| Compound | Space group | System | Method | Remark | Result | expt. |
|---|---|---|---|---|---|---|
| GeSi<sub>6</sub>C | #25 | neutral C vacancy, 32-atom supercell, elemental reference states | DFT-r2SCAN | - | formation energy 0.79 eV | - |
| Rh3Sn4 | - | (100) film, about 12 Å thick, with Cu for the outermost Rh | DFT-PBEsol | - | DOS within ~0.2 eV of E<sub>F</sub> 0.605 states/eV per atom | - |
| Hf<sub>2</sub>TiC<sub>2</sub>N | #156 | - | DFT-HSE06 | - | DOS within ~0.4 eV of E<sub>F</sub> 0.155 states/eV per atom | - |
| Cu2HgSnS4 | I-42m | As substituting for Hg, 1 in 4 | DFT-HSE06 | - | calculated largest energy gap near the Fermi level 0.334 eV; calculated energy separation between the highest filled and lowest empty states 0.000 eV | undoped Cu2HgSnS4 (I-42m): optical gap 0.9 eV (at an unstated temperature) |
| Mg2Rh3In | Cmmm | (010) surface, 13.2 Å film | DFT-HSE06 | - | workfunction 4.32 eV | - |
| Nb2PtAl3 | P63/mmc | (10-10) surface, 4.5 Å film | DFT-HSE06 | - | workfunction 4.23 eV | - |
| Fe2CoPt | I-4m2 | (100) surface, 7.2 Å film | DFT-HSE06 | doubtful: it includes the strain energy of another functional's geometry | specific surface energy 1.83 J m⁻² | - |
| In<sub>6</sub>NP<sub>3</sub>As<sub>2</sub> | #8 | - | r²SCAN0 | - | calculated largest energy gap near the Fermi level 0.624 eV; calculated energy separation between the highest filled and lowest empty states 0.624 eV | - |
| HgCd<sub>3</sub>S<sub>4</sub> | #215 | Al dopant on a Hg site, 1/4 substitution | DFT-r2SCAN | - | unit cell dimension a 5.882 angstrom; ⟨d<sub>NN</sub>⟩ (dopant site, 4-fold coordination) 2.289 angstrom; lattice volume change on a per-atom basis -0.758 % | - |
| CsSr2O6I | R3 | - | SevenNet-0 (machine-learned potential) | - | ΔE<sub>f</sub> -1.74 eV per atom | - |
| Pt5PdCo2Ni4 | Imm2 | - | PET-OMat-S (machine-learned potential) | - | bulk modulus 193 GPa | - |
| bromide of Millon's base (Hg<sub>2</sub>NBr) | - | - | DFT-HSE06 | - | calculated largest energy gap near the Fermi level 2.061 eV; calculated energy separation between the highest filled and lowest empty states 2.061 eV | - |